Simulation summary

- Mn2LaSiC (Cmcm): r2SCAN volume 16 Å³ per atom
- Pt2Co2O7 (Fd-3m): r2SCAN+U mean Bader charge (Co) 1.50 e, mean Bader charge (Pt) 1.75 e, mean Bader charge (O) -0.93 e
- Sn4GeSe5 (I4), 119Sn Mössbauer resonance: r2SCAN+rVV10 isomer shift against CaSnO3 or SnO2 (Sn) 3.65 mm/s, quadrupole splitting (Sn) 0.12 mm/s, field gradient Vzz (Sn) -1.46 ×10²¹ V/m², field gradient's asymmetry (Sn) 0.23
- SiC (P6_3mc): r2SCAN shifted to the HSE06 gap refractive index at long wavelengths 2.50, electronic permittivity 6.25, refractive index at 589 nm 2.57, birefringence at long wavelengths 0.036, birefringence at 589 nm 0.043, Abbe number 31 [measured: SiC (phase not stated): refractive index 2.68, electronic permittivity 6.7 (approximate); SiC (α (4H or 6H)): size of the birefringence 0.043 (single crystal, at 589 nm)]
- α-CoI2 (P-3m1): r2SCAN+U+rVV10 sizes of spin moments (with spin-orbit coupling, Co) 2.62 μB
- In2ZnCu4Ti (P4/mmm): r2SCAN log moment slope with log volume 4.41, hydrostatic bulk modulus 119 GPa
- Ti3AuH3 (Pm-3n), 197Au Mössbauer spectrum: r2SCAN quadrupole splitting (Au) 0.00 mm/s
- Bi5La8Sb (I-4): r2SCAN+rVV10 net moment 0.3 μB per atom
- Hf3Ge (I-4): r2SCAN electrons per atom (filled shells, Hf 5d) 3.0, band centre from the Fermi level (filled shells, Hf 5d) -1.54 eV, electrons per atom (filled shells, Ge 4s) 1.3, band centre from the Fermi level (filled shells, Ge 4s) -9.15 eV, electrons per atom (filled shells, Ge 4p) 3.1, band centre from the Fermi level (filled shells, Ge 4p) -3.03 eV
- K3Ce3SnSe8 (R-3m): r2SCAN+rVV10 states at the Fermi level per eV per atom of its element (Ce 5d) 0.095, states at the Fermi level per eV per atom of its element (Ce 4f) 3.79, states at the Fermi level per eV per atom of its element (Sn 5s) 0.30, states at the Fermi level per eV per atom of its element (Sn 5p) 0.016, states at the Fermi level per eV per atom of its element (Se 4p) 0.055
- RuMg2La (Pnma): r2SCAN nearest neighbours (La–Ru) 2.35 Å, nearest neighbours (Mg–Ru) 2.78 Å
- PuScBa2S6 (P2_1/c): r2SCAN+rVV10 quadrupole coupling size (Sc) 1.88 MHz, highest NQR line (Sc) 0.402 MHz
- C6H8CdCl2N2 (P21/m): r2SCAN+rVV10 mean electron mass 0.85 electron masses
- InNiSr (C2/m): r2SCAN states at the Fermi level 0.53 per eV per atom
- LaRh2Bi3 (Pmc21): r2SCAN nearest neighbours (Rh–Bi) 2.76 Å, nearest neighbours (La–Rh) 2.78 Å
- C3H20Cl2N2O5Pt (P-1): r2SCAN+rVV10 volume 9 Å³ per atom [measured: volume 9.32 Å³/atom (150 K, diffraction)]
- In3Rh (Cmcm): r2SCAN states at the Fermi level 0.32 per eV per atom
- Ba2PdAg3Sb4 (P-4m2): r2SCAN+rVV10 colour CIELAB (L*) 67, colour CIELAB (a*) -1, colour CIELAB (b*) -7, colour CIELAB (C*) 7
- K2EuF5 (Pnma): r2SCAN nearest neighbours (Eu–F) 2.23 Å, nearest neighbours (K–F) 2.66 Å
- CaCuC2O6 (P-1): r2SCAN+U electrons per atom (filled shells, Cu 3d) 9.2, band centre from the valence band top (filled shells, Cu 3d) -3.33 eV, electrons per atom (filled shells, C 2p) 1.4, band centre from the valence band top (filled shells, C 2p) -6.38 eV, electrons per atom (filled shells, O 2p) 4.9, band centre from the valence band top (filled shells, O 2p) -3.54 eV
- IrNi6Cr2 (Fmmm): r2SCAN mean Bader basin volume (Cr) 9.7 Å³, mean Bader basin volume (Ni) 11.1 Å³, mean Bader basin volume (Ir) 16.6 Å³
- Cu7Ag (P4/mmm): r2SCAN interband ε2 (0.5 eV) 23, interband ε2 (0.75 eV) 5.2, interband ε2 (1 eV) 2.0, interband ε2 (1.25 eV) 0.99, interband ε2 (1.5 eV) 0.68, interband ε2 (2 eV) 7.0
- HoCeCs2Se4 (P-3m1): HSE06 (remark: 4f levels left out) computed band gap 2.7 eV
- MgCe2N2Se2 (C2/m): r2SCAN field gradient Vzz (N) 0.94 ×10²¹ V/m², field gradient's asymmetry (N) 0.41, quadrupole coupling size (N) 0.463 MHz, highest NQR line (N) 0.395 MHz, field gradient Vzz (Se) -0.65 ×10²¹ V/m², field gradient's asymmetry (Se) 0.25